r2SCAN+rVV10 predicts that η-AuSn4 [Ccce, #68] has a N(E) within ~0.2 eV of EF of 0.412 states/eV per atom. DFT-PBE gives YLuO3 [P3m1] (+3% biaxial strain in the (0001) plane) an effective mass of electrons of 0.41 m0. revTPSS gives B82 Ni2In a N(E) within ~0.2 eV of EF of 0.685 states/eV per atom. DFT-PBEsol gives trigonal Cd2MgS3 [P3m1, #156] (+3.6% (0001) biaxial strain) a strain perpendicular to the (0001) plane of -3.139 %. PET-OMat-S (machine-learned potential) gives trigonal ordered HgS0.5Se0.25Te0.25 [P3m1, #156] (-2% (11-20) biaxial strain) a strain energy per atom of 4.679 meV/atom and an avg. in-plane stress (+ = tension) of -1.184 GPa. PBE0@PBE predicts that SnSiS4 [I-4] (on the lattice of SnGeS4) has a theoretical minimum direct energy gap of 4.056 eV. DFT-PBE predicts that rhombohedral Ba2BiTaO6 (+1% [1-100] uniaxial strain) (remark: doubtful: the cells may differ in a second way, such as a distortion that only some of them made, so their differences needn't come from the stated change) has an atomic volume of 16.2 Å3/atom. DFT-PBEsol gives rhombohedral Cs4HfGeCl12 [R-3m, #166] an atomic volume of 30.2 Å3/atom. RPBE predicts that cubic perovskite BaZrO3 (+0.5% [111] uniaxial strain) has an atomic volume of 15.5 Å3/atom. In experiments on unstrained BaZrO3 (Pm-3m), the volume is 14.73 Å³/atom (diffraction). LDA+U predicts that tetragonal MgTiO3 [P4mm, #99] (remark: doubtful) has a directional harmonic mean hole mass ⟨1/mh*⟩⁻¹ of 1.317 m0. DFT-PBEsol predicts that monoclinic ordered HfSn0.5Si0.5O4 [Pm, #6] has an atomic volume of 11.2 Å3/atom. DFT-PBEsol predicts that tetragonal SnZrSi2O8 [I-4m2, #119] has a lowest zone-centre optic mode frequency (negative when imaginary) of 129.1 cm^-1, a mean electronic dielectric constant ε∞ of 4.088, a n_avg (long-wavelength limit, mean over directions) of 2.022 and a birefringence (ne − no) of 0.037.